SOGGA run on wolframite indium tantalate in P2/c, no. 13 finished: volume = 12.0 Å³ per atom [experiment: volume 11.98 Å³/atom (diffraction)]
rVV10 run on Al2Se5 in C2/m, no. 12, uniaxially strained by -2% along [010] finished: volume = 25.5 Å³ per atom
PBEsol run on GaIn3N3As in P3m1 finished: volume = 16.9 Å³ per atom
r²SCAN run on KAgF2 in P63/mmc finished: volume = 16.4 Å³ per atom
HISS run on CsZn4BiAs2 in P4/mmm, no. 123, uniaxially strained by +1% along [001] finished: volume = 25.7 Å³ per atom
MACE-MPA-0 (machine-learned potential) run on Ir2In2B in Immm, no. 71, at a pressure of 3 GPa finished: volume = 15.9 Å³ per atom
r²SCAN run on Al4TiSnO10 in Amm2, no. 38 finished: volume = 10.5 Å³ per atom
PET-OMat-S (machine-learned potential) run on Nb3W2Mo in Amm2, no. 38 finished: volume = 17.0 Å³ per atom
r²SCAN run on Ga3AlP2Sb2 in Cmm2, no. 35, uniaxially strained by +4.5% along [001] finished: volume = 24.9 Å³ per atom
B1WC run on Mg3HgSe2Te2 in R3m, no. 160 finished: volume = 29.6 Å³ per atom
PBEsol run on BaSeBr in Immm, no. 71 finished: volume = 35.2 Å³ per atom
r²SCAN run on CdZnSSe in Pm, no. 6 finished: volume = 23.9 Å³ per atom
HSE06+D3(BJ) run on V2S5 in P21/m finished: volume = 19.1 Å³ per atom
HSEsol run on InAl3N2As2 in Cm, no. 8 finished: volume = 16.3 Å³ per atom
HSE06 run on Ag2TeI4 in I4/m, no. 87, +0.8% (100) biaxial strain finished: volume = 40.4 Å³ per atom
PET-OMat-S (machine-learned potential) run on InYAl4 in P-3m1 finished: volume = 20.3 Å³ per atom
PET-OMat-S (machine-learned potential) run on NaBaAs in P4/nmm, no. 129 finished: volume = 31.0 Å³ per atom
BEEF-vdW run on VHfCN in P4/nmm, no. 129 finished: volume = 10.7 Å³ per atom
HSE06 run on NbTiVSi6 in Fmm2, no. 42 finished: volume = 13.7 Å³ per atom
r²SCAN+SOC run on TiW5Sb2 in P-4m2 finished: volume = 16.6 Å³ per atom
PBEsol run on Zr3ScAu4 in I4mm, no. 107 finished: volume = 19.3 Å³ per atom
vdW-DF3-opt1 run on SnSiGe2 in C2/m, no. 12 finished: volume = 24.6 Å³ per atom
PET-OMat-S (machine-learned potential) run on Cu2B2S3Se in C2, no. 5, +1% (001) biaxial strain finished: volume = 15.1 Å³ per atom
HSE06+D3(BJ) run on BiAsTe2S in P2/m, no. 10 finished: volume = 26.8 Å³ per atom
r²SCAN+D3(BJ)-ATM run on Na2AlGaSe4 in I-42m, no. 121 finished: volume = 22.6 Å³ per atom
PBEsol run on Fe5Co in Cmmm, no. 65 finished: volume = 11.0 Å³ per atom
r²SCAN run on CdPbTeO6 in P312, no. 149 finished: volume = 13.5 Å³ per atom
SevenNet-l3i5 (machine-learned potential) run on ZrRh2Cu in Fm-3m finished: volume = 15.5 Å³ per atom
LDA run on SrCa2O3 in P-3m1, no. 164, at a pressure of 6 GPa finished: volume = 13.4 Å³ per atom
PET-OMat-S (machine-learned potential) run on Al3SiCN3 in Pm, no. 6 finished: volume = 10.6 Å³ per atom
LDA run on La3Zn2 in I4/mmm, no. 139 finished: volume = 26.8 Å³ per atom
PET-OMat-S (machine-learned potential) run on Zn3HgS4 in P-43m finished: volume = 21.7 Å³ per atom